Computed values

Within r2SCAN, Ni3O4 (Cmmm) (+3% biaxial strain in the (001) plane) is found to have a lattice constant a of 6.005 Å, a lattice constant b of 8.126 Å, a lattice constant c of 2.792 Å, a density of 5.851 g/cm³, a mean distance to the nearest neighbour of 1.931 Å and a shortest distance from O to its first shell of neighbours of 1.884 Å. Experimentally, C18H4F4N4S4 (P-1) has a = 3.855, b = 6.64, c = 16.61 Å (single crystal, single-crystal X-ray diffraction, on the paper's own axes). C18H4F4N4S4 (P-1) was studied in HSE06+D3, where its lattice constant a equals 4.080 Å, its lattice constant b equals 6.652 Å, its lattice constant c equals 16.27 Å, its density equals 1.869 g/cm³, its mean distance to the nearest neighbour equals 1.318 Å and its shortest distance from H to its first shell of neighbours equals 1.081 Å. As measured, PtAl (P213) has a = 4.863 Å (FeSi type, powder XRD with LaB6 standard) and a density of 12.8 g/cm³ (X-ray). Within r2SCAN, FeSi-type PtAl is found to have a lattice constant a of 4.878 Å, a density of 12.71 g/cm³, a mean distance to the nearest neighbour of 2.603 Å, a shortest distance from Pt to its first shell of neighbours of 2.603 Å and a longest distance from Pt to its first shell of neighbours of 2.625 Å. Ta2W3Sn (Cmmm) was studied in r2SCAN, where its lattice constant a equals 4.501 Å, its lattice constant b equals 13.61 Å, its lattice constant c equals 3.373 Å, its density equals 16.59 g/cm³ and its mean distance to the nearest neighbour equals 2.803 Å. Within PBEsol, FeGa2Al6 (P-62m) (spins parallel) is found to have a lattice constant a of 6.999 Å, a lattice constant c of 3.263 Å, a density of 4.285 g/cm³ and a mean distance to the nearest neighbour of 2.512 Å. Within HSE06, In4Al3Sb7 (R3m) (+1.5% biaxial strain in the (0001) plane) is found to have a lattice constant a of 4.582 Å, a lattice constant c of 76.86 Å, a density of 4.965 g/cm³, a mean distance to the nearest neighbour of 2.753 Å, a shortest distance from In to its first shell of neighbours of 2.817 Å and a longest distance from In to its first shell of neighbours of 2.839 Å. V3RuNi3Si5 (R3m) was studied in PBEsol, where its lattice constant a equals 3.796 Å, its lattice constant c equals 39.59 Å, its density equals 5.751 g/cm³ and its mean distance to the nearest neighbour equals 2.328 Å. Experiment gives Ta3N5 (Cmcm) a = 3.886, b = 10.212, c = 10.262 Å (diffraction, on the paper's own axes). Experiment gives unstrained Ta3N5 (Cmcm) a density of 9.85 g/cm³. orthorhombic Ta3N5 (-0.5% biaxial strain in the (100) plane) was studied in r2SCAN, where its lattice constant a equals 3.898 Å, its lattice constant b equals 10.23 Å, its lattice constant c equals 10.26 Å, its density equals 9.955 g/cm³, its mean distance to the nearest neighbour equals 1.996 Å and its shortest distance from N to its first shell of neighbours equals 1.946 Å. Nb2Fe3Ni (R-3m) (spins parallel) was studied in PBEsol, where its lattice constant a equals 4.689 Å, its lattice constant c equals 11.79 Å, its density equals 9.140 g/cm³ and its mean distance to the nearest neighbour equals 2.489 Å. Within r2SCAN, Ta3NbW2C3 (P3m1) is found to have a lattice constant a of 3.097 Å, a lattice constant c of 14.48 Å, a density of 14.35 g/cm³ and a mean distance to the nearest neighbour of 2.159 Å. Within rVV10, C8H9NSe (P-1) (-0.75% biaxial strain in the (001) plane) is found to have a lattice constant a of 5.995 Å, a lattice constant b of 7.830 Å, a lattice constant c of 8.719 Å, a density of 1.686 g/cm³, a mean distance to the nearest neighbour of 1.159 Å and a shortest distance from N to its first shell of neighbours of 1.041 Å. Within r2SCAN, Cr3As (Pm-3n) is found to have a lattice constant a of 4.535 Å, a density of 8.222 g/cm³ and a mean distance to the nearest neighbour of 2.334 Å. As measured, MnS (α, Fm-3m) has a density of 3.99 g/cm³ (pycnometry). MnS (P4_2/mnm) was studied in PBEsol, where its lattice constant a equals 6.535 Å, its lattice constant c equals 3.696 Å, its density equals 3.661 g/cm³, its mean distance to the nearest neighbour equals 2.306 Å, its shortest distance from Mn to its first shell of neighbours equals 2.306 Å and its longest distance from Mn to its first shell of neighbours equals 2.313 Å. Within r2SCAN, YNiGeSi (Cmcm) is found to have a lattice constant a of 4.016 Å, a lattice constant b of 16.68 Å, a lattice constant c of 4.006 Å, a density of 6.148 g/cm³ and a mean distance to the nearest neighbour of 2.487 Å. Zr2SnTiTe8 (C2/m) (+3% biaxial strain in the (001) plane) was studied in r2SCAN+D3(BJ), where its lattice constant a equals 14.32 Å, its lattice constant b equals 8.276 Å, its lattice constant c equals 8.160 Å, its density equals 5.843 g/cm³, its mean distance to the nearest neighbour equals 2.859 Å and its shortest distance from Ti to its first shell of neighbours equals 2.800 Å. Measurements on CV2 (Pbcn) find a = 4.57, b = 5.742, c = 5.026 Å (diffraction, on the paper's own axes). Measurements on CV2 (hexagonal, P63/mmc) at ambient pressure find a density of 5.75 g/cm³ (theoretical). Within r2SCAN, alpha-CV2 (at 10 GPa) is found to have a lattice constant a of 4.457 Å, a lattice constant b of 5.682 Å, a lattice constant c of 4.947 Å, a density of 6.037 g/cm³, a mean distance to the nearest neighbour of 1.983 Å and a shortest distance from V to its first shell of neighbours of 1.983 Å. Within r2SCAN, Ag3PtCu2Al10 (Amm2) is found to have a lattice constant a of 5.593 Å, a lattice constant b of 5.583 Å, a lattice constant c of 15.71 Å, a density of 6.199 g/cm³ and a mean distance to the nearest neighbour of 2.685 Å. Tl2PbBr4 (C2/m) (-2.4% uniaxial strain along [100]) was studied in HSE06, where its lattice constant a equals 14.62 Å, its lattice constant b equals 4.421 Å, its lattice constant c equals 9.425 Å, its density equals 5.864 g/cm³, its mean distance to the nearest neighbour equals 3.114 Å and its shortest distance from Br to its first shell of neighbours equals 3.001 Å. Within PBEsol, FeNi5As (P4/mmm) (at 5 GPa) is found to have a lattice constant a of 3.540 Å, a lattice constant c of 6.366 Å, a density of 8.828 g/cm³, a mean distance to the nearest neighbour of 2.352 Å, a shortest distance from Fe to its first shell of neighbours of 2.450 Å and a longest distance from Fe to its first shell of neighbours of 2.503 Å. Rb3MnO4 (I-42m) (at 0.5 GPa) was studied in HSE06, where its lattice constant a equals 6.769 Å, its lattice constant c equals 7.270 Å, its density equals 3.742 g/cm³, its mean distance to the nearest neighbour equals 2.114 Å, its shortest distance from Rb to its first shell of neighbours equals 2.733 Å and its longest distance from Rb to its first shell of neighbours equals 3.005 Å. C2Cl4N3P (Cmcm) was studied in HSE06+D3, where its lattice constant a equals 7.286 Å, its lattice constant b equals 12.87 Å, its lattice constant c equals 8.765 Å, its density equals 1.930 g/cm³, its mean distance to the nearest neighbour equals 1.553 Å and its shortest distance from Cl to its first shell of neighbours equals 1.721 Å. Experimentally, C10H3Br2Cl2IN2 (P1) has a = 6.89, b = 9.064, c = 11.774 Å (single crystal, 110 K, single-crystal X-ray diffraction, on the paper's own axes). C10H3Br2Cl2IN2 (P1) (at 2 GPa) was studied in r2SCAN+D3(BJ), where its lattice constant a equals 6.427 Å, its lattice constant b equals 8.840 Å, its lattice constant c equals 11.09 Å, its density equals 2.904 g/cm³, its mean distance to the nearest neighbour equals 1.400 Å and its shortest distance from N to its first shell of neighbours equals 1.316 Å. Within r2SCAN+D3(BJ), BiAs7S12 (Pm) (-0.8% biaxial strain in the (010) plane) is found to have a lattice constant a of 10.91 Å, a lattice constant b of 3.596 Å, a lattice constant c of 11.26 Å, a density of 4.203 g/cm³, a mean distance to the nearest neighbour of 2.317 Å and a shortest distance from As to its first shell of neighbours of 2.251 Å. HgZn3STe3 (R3m) (+1.5% biaxial strain in the (0001) plane) was studied in r2SCAN, where its lattice constant a equals 4.341 Å, its lattice constant c equals 41.78 Å, its density equals 5.929 g/cm³, its mean distance to the nearest neighbour equals 2.569 Å, its shortest distance from Zn to its first shell of neighbours equals 2.325 Å and its longest distance from Zn to its first shell of neighbours equals 2.654 Å.